Computed values

Within PET-OMat-S+D3(BJ) (machine-learned potential), In2TeS4 (C2/m) is found to have a bulk modulus B0 of 19 GPa.

ordered Ba₀.₅Sr₀.₅Al₂S₄ (C222) (+2% biaxial strain in the (100) plane) was studied in HSE06, where its average volume per atom equals 25.6 Å3/atom.

Within HSE06, tin titanium oxide (Sn₂TiO₄) (P4₂/mbc) (+4.5% biaxial strain in the (001) plane, other dimensions held) is found to have a calculated minimum direct band gap of 2.295 eV. When Sn2TiO4 (P42/mbc) is measured, the optical gap is 1.5 eV (roughly, the onset of the photovoltage, at an unstated temperature, by surface photovoltage spectroscopy, on a powder).

C₂N₄O₄S₃ (C2/c) (at 1.5 GPa) was studied in HSE06+D3, where its longest center-to-vertex distance in the O coordination polyhedron equals 1.227 Å and its volume strain εV equals -10.14 %.

the Ag-Ni compound Ag₈Ni (I4/mmm) was studied in EAM (force field) (remark: without LO-TO splitting), where its highest Γ-point phonon frequency equals 165 cm⁻¹.

TaWCo2 (P21/m) was studied in r2SCAN, where its electronic density of states near the Fermi level (within about 0.2 eV) equals 0.774 states/eV per atom.

LaRhNiSnSb (P4/nmm) (-3% biaxial strain in the (100) plane, other dimensions held) was studied in BEEF-vdW, where its electronic density of states near the Fermi level (within about 0.2 eV) equals 0.648 states/eV per atom, its energy difference ΔE with respect to the unstrained lattice equals 30.92 meV/atom and its direction-averaged in-plane stress σip (positive for tension) equals -8.310 GPa.

barium strontium cadmium telluride (Ba₂SrCdTe₄) (Imma) (Imma order with 46% unlike pairs) was studied in PET-OMat-S (machine-learned potential), where its energy per atom referenced to the P2/m atomic arrangement equals 0.095 meV/atom.

Within r2SCAN, HfCdGa2 (P4/mmm) (on the lattice of HfZnGa2) is found to have an electronic density of states near the Fermi level (within about 0.2 eV) of 0.253 states/eV per atom, an average band velocity magnitude at EF of 8.981 10⁵ m/s, a G_Hill of 78.98 GPa, a polycrystalline Young's modulus (Hill) of 204.8 GPa, an elastic tensor component C11 of 259.6 GPa and an elastic tensor component C12 of 139.1 GPa.

Within HSE06, NiC₂N₂SeS (Cm) (spins parallel) (remark: doubtful) is found to have a calculated band-gap energy of 2.62 eV.

Sb4Te3 (R-3m) (-3% uniaxial strain along [11-20]) was studied in MACE-MPA-0 (machine-learned potential), where its average volume per atom equals 32.9 Å3/atom.

ScVNO (P4/mmm) (on the lattice of LuVNO) was studied in PBEsol+DMFT, where its largest long-lived d-shell local moment in the paramagnetic state equals 2.835 Bohr magnetons and its highest instantaneous on-site magnetic moment of the d electrons equals 2.940 Bohr magnetons.

Ba₂GdSbO₆ (P4/mmm) (P4/mmm order with 67% unlike pairs) was studied in PBEsol, where its average volume per atom equals 15.3 Å3/atom.

Ge₇Si₄C₃ (R3m) (+1.6% biaxial strain in the (0001) plane) was studied in vdW-DF-cx, where its electronic density of states near the Fermi level (within about 0.4 eV) equals 0.079 states/eV per atom.

Within PBEsol, W₂SO₅ (P4mm) (+2.4% shear strain between [001] and [110]) (remark: doubtful: it relaxed to a cell whose proportions differ from the given one's by over 8%) is found to have a calculated band-gap energy of 0.42 eV.

CuAgAsO₃ (Pc) was studied in PBEsol, where its G_Hill equals 23.84 GPa, its polycrystalline Young's modulus (Hill) equals 64.89 GPa, its isotropic Poisson ratio (VRH) equals 0.361, its longitudinal wave velocity of the polycrystalline aggregate equals 4.077 km/s and its polycrystalline shear wave velocity equals 1.902 km/s.

Within HSE06, Sn₃As₂Se₆ (P3̄) (remark: doubtful: it includes the strain energy of another functional's geometry) is found to have a formation energy of -0.23 eV per atom.

L21 VFe₂Al (+1% biaxial strain in the (001) plane) was studied in r2SCAN, where its calculated band-gap energy equals 0.20 eV.

Within r2SCAN, Co3PtPd (R3m) (spins alternating (11-20) planes) is found to have an electronic density of states near the Fermi level (within about 0.4 eV) of 0.948 states/eV per atom and a highest spin magnetic moment among all atomic sites of 2.006 Bohr magnetons.

Within r2SCAN+D3(BJ), C₂H₁₂N₁₂O₄ (C2/c) (at 3 GPa) is found to have an average volume per atom of 8.2 Å3/atom. Measurements on C2H12N12O4 (C2/c) at ambient pressure find a volume of 9.21 Å³/atom (173 K, diffraction).

Within HSE06, the Gd-Co-Pb compound GdCoPb₅ (P4/mmm) (+2% biaxial strain in the (001) plane) is found to have an average volume per atom of 27.8 Å3/atom.

Within PET-OMat-S (machine-learned potential), iron indium antimonide (Fe₆InSb) (P4/mmm) (+3.6% biaxial strain in the (001) plane, other dimensions held) is found to have an energy difference ΔE with respect to the unstrained lattice of 25.19 meV/atom and a direction-averaged in-plane stress σip (positive for tension) of 7.273 GPa.

LiBC (lithium borocarbide) (P6₃/mmc) was studied in r2SCAN, where its formation energy equals -0.49 eV per atom.

Within r2SCAN, ThSi2-type yttrium disilicide (I4₁/amd) is found to have a bulk modulus B0 of 92 GPa.

Within SevenNet-l3i5 (machine-learned potential), ordered NbW₀.₈Mo₀.₂ (P4/mmm) is found to have an elastic tensor component C44 of 52.16 GPa, an isotropic Poisson ratio (VRH) of 0.400, a longitudinal wave velocity of the polycrystalline aggregate of 4.990 km/s, a polycrystalline shear wave velocity of 2.034 km/s and a Debye temperature from elastic wave velocities of 266.2 K.

Within r2SCAN, sodium mercury manganese chloride (Na₂HgMnCl₆) (R3) (remark: doubtful: it includes the strain energy of another functional's geometry) is found to have a formation energy of -1.54 eV per atom.

Within LDA, ordered Mg₀.₅Cd₀.₅Ag (P4/mmm) is found to have an electronic density of states near the Fermi level (within about 0.2 eV) of 0.255 states/eV per atom.

Within PBEsol, the Ni-Co-Ga compound Ni₃Co₄Ga (P4/mmm) is found to have an average volume per atom of 10.7 Å3/atom.

MnO (R-3m) (-3.6% biaxial strain in the (0001) plane, other dimensions held) was studied in MACE-MPA-0 (machine-learned potential), where its highest zone-center phonon frequency of the computed cell equals 479.5 cm⁻¹.

TeO₃ (tellurium trioxide) (R3̄c) was studied in r2SCAN-L, where its calculated band-gap energy equals 1.70 eV. Measurements on it find a band gap of 3.1 eV (reanalysis of a published diffuse reflectance spectrum).

the In-Sn-Bi compound InSnBi (Pnma) (+1.5% biaxial strain in the (010) plane) was studied in HSE06, where its calculated band-gap energy equals 0.00 eV.

Within r2SCAN+rVV10, vanadium nickel sulfide (VNi₂S₆) (C2/m) is found to have an average volume per atom of 17.4 Å3/atom.